Calculated properties

According to rigid-ion Morse (force field), LiNbO3-type nickel(II) titanate (+1% biaxial strain parallel to (0001)) has an average volume per atom of 10.3 A^3/atom. In the lab, unstrained NiTiO3 (R-3) shows a volume of 10.08 Å³/atom (diffraction).

At the GGA-PBE level, Ba$_{2}$TiSnO$_{6}$ [P4/mmm, tetragonal] (+1% biaxial strain parallel to (001)) shows an average volume per atom of 14.1 A^3/atom.

At the MACE-MPA-0 (machine-learned potential) level, TaCo$_{3}$ [R$\bar{3}$m, rhombohedral] (+4.5% uniaxial strain parallel to [0001]) shows an average volume per atom of 12.5 A^3/atom. Experiment gives unstrained TaCo3 (R-3m) a volume of 12.21 Å³/atom (diffraction).

According to r²SCAN, Sn4C3Ge [Amm2] has an average volume per atom of 19.0 A^3/atom.

At the vdW-DF-C09 level, Sc$_{2}$Ge$_{2}$Se$_{5}$ [P$\bar{3}$m1, trigonal] shows an average volume per atom of 23.5 A^3/atom.

At the GFN1-xTB (tight binding) level, SnGe$_{6}$Pb [Pm, monoclinic] (-2% biaxial strain parallel to (100)) shows an average volume per atom of 26.6 A^3/atom.

According to GGA-PBE, VNbC2 [P4/mmm] has an average volume per atom of 10.3 A^3/atom.

According to DFT-LDA, Hf$_{5}$CN$_{4}$ [R$\bar{3}$m, rhombohedral] (-1.5% biaxial strain parallel to (0001)) has an average volume per atom of 11.1 A^3/atom.

According to GGA-PBEsol, Cu$_{2}$CoPtAl$_{4}$ [Cmmm, orthorhombic] (+1% biaxial strain parallel to (100)) has an average volume per atom of 12.9 A^3/atom.

At the WC level, CdZnSSe [P3m1, trigonal] shows an average volume per atom of 23.4 A^3/atom.

According to DFT-LDA, SiO$_{2}$ (silicon dioxide) [P3$_{1}$21, trigonal] (+2.4% biaxial strain parallel to (0001)) has an average volume per atom of 12.9 A^3/atom. When unstrained SiO2 (P3221) is measured, the volume is 12.56 Å³/atom (diffraction).

At the PET-OMat-S (machine-learned potential) level, Ag$_{2}$MgZnH$_{6}$ [Fm$\bar{3}$m, cubic] shows an average volume per atom of 10.3 A^3/atom.